First-principles data

r²SCAN run on niobium disulfide, two-dimensional (2D) nanosheet finished: work function φ = 5.4 eV
LDA run on B2 nickel monoaluminide (No. 221), at 4.5 gigapascals (remark: without LO-TO splitting) finished: maximum zone-center phonon frequency (no LO-TO splitting) = 323 cm⁻¹
PBE run on ZrTiGeSi3 (No. 5), -2% (001) biaxial strain finished: density of states within about 0.2 eV of the Fermi energy = 0.359 states/eV per atom, strain-induced change in total energy = 12.02 meV per atom, average in-plane normal stress (+ tensile, − compressive) = -6.314 GPa
r²SCAN run on Ti2WNiSi4 (No. 6) finished: density of states within about 0.2 eV of the Fermi energy = 0.433 states/eV per atom
r²SCAN run on ZrNiSi2 (Pmc21), +1.5% biaxial strain in the (100) plane, other dimensions held finished: calculated band gap = 0.0 eV
PET-OMAD-S (machine-learned potential) run on sodium metasilicate (No. 36), -1% (010) biaxial strain finished: strain-induced change in total energy = 0.842 meV per atom, average in-plane normal stress (+ tensile, − compressive) = -1.059 GPa
r²SCAN run on CdSnSi2O6 (C2/c), -1.2% biaxial strain in the (001) plane finished: average electron effective mass = 1.78 m0
PBE run on Al2AsP (No. 156) finished: lowest zone-center optical phonon frequency (negative if imaginary) = 87.42 cm⁻¹
PBEsol run on TiNb3C2N2 (R3m), +1.5% uniaxial strain along [11-20] finished: c lattice constant = 30.26 Å, D_calc = 7.415 g cm⁻³, mean distance to the closest neighbouring atom = 2.165 Å, smallest first-neighbour distance of nitrogen = 2.186 Å, longest N bond length in the first coordination shell = 2.255 Å, mean strain normal to the load axis = -0.369 %
PBE run on Pd3AlPb2Br2 (No. 44) (remark: doubtful: the k-mesh, or the interpolation on it, may be too coarse) finished: density of states within about 0.2 eV of the Fermi energy = 0.352 states/eV per atom
PBEsol run on Mn2NiGaN (No. 123) finished: bulk elastic modulus = 220 GPa
PBEsol run on Ti3MoN2 (No. 44), -1.5% uniaxial strain parallel to [001] finished: cell volume per atom = 12 A^3/atom
LDA run on Se (P3121), +4.5% biaxial strain in the (0001) plane finished: calculated direct band gap = 0.858 eV; vs observed: unstrained Se (P3221): smallest direct gap = 1.95 eV (at an unstated temperature)
revPBE+D3(BJ) run on ZnF2 (Pbcn) finished: relative energy (rutile phase = 0) = 0.360 meV per atom
SevenNet-0 (machine-learned potential) run on Y2Ga2AlN5 (No. 160) finished: cell volume per atom = 11 A^3/atom
PBEsol run on PbTiO2Se (No. 123) finished: cell volume per atom = 16 A^3/atom